Simulation summary

* SiO2 [Ima2], +4.5% shear strain between [001] and [100]: DFT-PBE calculated direct band gap 5.795 eV; vs experiment: unstrained SiO2 (P42/mnm): optical gap = 8.75 eV (single crystal, 290 K, optical absorption threshold)
* ordered Mg0.875Zn0.125O [P2/m], +3% biaxial strain in the (010) plane, other dimensions held: DFT (r2SCAN) calculated direct band gap 3.896 eV
* TiSiO4 [I-4]: GW (G0W0@LDA) calculated direct band gap 7.511 eV
* InGa2P3 [I-4m2]: HSE06@PBE calculated direct band gap 2.023 eV
* BaPbZnO3 [Imm2], at 2.5 GPa: DFT-PBEsol calculated direct band gap 1.540 eV
* pre-perovskite PbTiO3 [I4/m]: hybrid DFT (HSE06) calculated direct band gap 3.500 eV
* ordered Sn0.25Ge0.75Br2 [P-6m2], -3% biaxial strain in the (0001) plane: HSE06@PBE calculated direct band gap 2.688 eV
* BaPbHf2O6 [P4/mmm]: DFT-PBEsol calculated direct band gap 3.416 eV